| compound | symmetry | system | lab value | functional | remark | formation energy from the elements [eV/atom] |
|---|---|---|---|---|---|---|
| Zn2SbI | P-6m2 | - | - | PET-OMAD-S (machine-learned potential) | - | -0.08 |
| Sc2InN3 | C2/m | C2/m order with 50% unlike pairs | - | PET-OMat-S+D3(BJ) (machine-learned potential) | - | -1.35 |
| Ho2V6Ni6P7 | P-6 | - | - | PBE | - | -0.84 |
| Sm3Fe2Co9C4 | P6/mmm | - | - | PBE | - | -0.11 |
| Na2Au | I4/mcm | - | - | AM05 | - | -0.17 |
| Nb3AsP2 | Cm | Cm order with 25% unlike pairs | - | PBE | - | -0.92 |
| Mg3ReH7 | P63/mmc | - | - | rVV10 | doubtful: it includes the strain energy of another functional's geometry | -0.26 |
| A15 Nb3Sn | Pm-3n | - | NbSn0.3333 (alloy, Pm-3n): formation enthalpy -21.59 kJ/mol (298 K, Knudsen effusion mass spectrometry at high temperature) | rSCAN | doubtful: it includes the strain energy of another functional's geometry | -0.21 |
| Al4As3 | R-3m | - | - | PBE | - | -0.15 |
| MoNbCo6 | P4/mmm | - | - | r2SCAN+rVV10 | doubtful: it includes the strain energy of another functional's geometry | 0.07 |
| tetragonal PbTiO3 | P4mm | - | formation enthalpy -286.5 kcal/mol, or -2.485 eV/atom (distorted CaTiO3 type, 298 K) | PBEsol | - | -2.42 |
| W2Co3Ni3 | Pmmm | - | - | PET-OMat-S (machine-learned potential) | - | 0.01 |
| NiAs-type VS | - | - | formation enthalpy -188 kJ/mol (B8, 298 K) | PBE | - | -0.89 |
| SrGaGeH | P3m1 | - | - | PBE | - | -0.47 |
| ZrSi | Fm-3m | - | ZrSi (FeB type, Pnma): formation enthalpy -37 kcal/mol (298 K) | LDA | - | -0.76 |
| Al3AsSb2 | I-4m2 | - | - | PBE | - | -0.25 |
| AgGaTe2 | R-3m | - | AgGaTe2 (I-42d): formation enthalpy -140.2 kJ/mol, or -0.3633 eV/atom | revPBE+D3 | doubtful: it includes the strain energy of another functional's geometry | -0.21 |
| SrCuFeO3 | P2/m | - | - | PBEsol | - | -1.59 |
| Cu2CdGeO4 | P-3m1 | - | - | MACE-MPA-0 (machine-learned potential) | - | -0.91 |
| SiSn | Fm-3m | - | - | PBEsol | - | 0.27 |
| In4GaAlP6 | P3m1 | - | - | PET-OMAD-S (machine-learned potential) | - | -0.27 |
| Ba3HfTi2O9 | Amm2 | - | - | revPBE | doubtful: it includes the strain energy of another functional's geometry | -2.94 |
| BP | P63/mmc | - | BP (cubic, F-43m): formation enthalpy -29 kcal/mol, or -0.629 eV/atom (295 K, from violet phosphorus) | r2SCAN+rVV10 | - | -0.08 |
| In2GaAlO6 | P-6m2 | - | - | PBE | - | -1.97 |